Calculated properties

When face-centered cubic rhodium (at a pressure of 9 GPa) is calculated with PET-OMat-S (machine-learned potential), the average volume per atom is 13.6 Å^3/atom. In the lab, Rh (Fm-3m) at ambient pressure shows a volume of 13.75 Å³/atom (diffraction).